Calculated properties

VBiO4 (space group P2/m) by DFT (PBEsol) → V/N 13 Å3/atom [lab value: VBiO4 (Pbcn): volume 13.44 Å³/atom (diffraction)]
Zn3Cd2MgO6 (space group C222) by SevenNet-0 (machine-learned potential) → lowest zone-centre optic mode frequency (negative when imaginary) 81.23 1/cm
Ga3AsP2O12 (space group C2), +1.6% (001) biaxial strain by r2SCAN meta-GGA → d_max from O to its first coordination shell 1.840 angstrom, relative change in the (001) interplanar spacing -0.801 %
CdLiPO4 (space group Pnma), [100] axis strained uniaxially by -0.75% by DFT (PBEsol) → electron band mass 0.44 m₀
TiSi2O6 (space group C222) by RPBE → V/N 16 Å3/atom
GdPd3P (space group P4/nmm) by PBE+U → net magnetization 1.4 μ_B/atom
LiCoO2 (space group P63mc) by DFT (PBEsol) → energy difference ΔE with respect to the R-3m phase 18.08 meV/atom
K5Cl4I (space group P4/mmm) by r2SCAN meta-GGA (remark: doubtful) → mh* (harmonic average over directions) 0.885 m₀
TiBi2MgO6 (space group R3), -0.8% (0001) biaxial strain by DFT-LDA → V/N 12 Å3/atom
Cu7Ni (space group Fm-3m) by PET-OMat-S (machine-learned potential) → compression modulus 152 GPa
Hg3Sr3As2P (space group P-6), using the Ca3Hg3As2P cell parameters by PBEsol+D3(BJ) → DOS near EF (about ±0.2 eV) 0.374 states/eV per atom
trirutile Ta2CoO6, magnetic moments reversed on every other (001) plane by r2SCAN meta-GGA → largest single-site spin moment (m_max) 2.687 Bohr magnetons, E − E(FM start) 1.42 meV per Co atom
NbGaC2 (space group P63mc) by DFT (PBE) (remark: doubtful: the gap is so narrow that the bands may be inverted) → electron band mass 0.34 m₀
Zr3C (space group P6322) by DFT-LDA → V/N 18 Å3/atom
beta-GaS (space group P63/mmc) by PBE+D3(BJ) → V/N 22 Å3/atom [lab value: volume 21.57 Å³/atom (diffraction)]
MgCdZn6O8 (space group Cm), +1% biaxial strain in the (001) plane, other dimensions held by DFT-LDA → electron band mass 0.16 m₀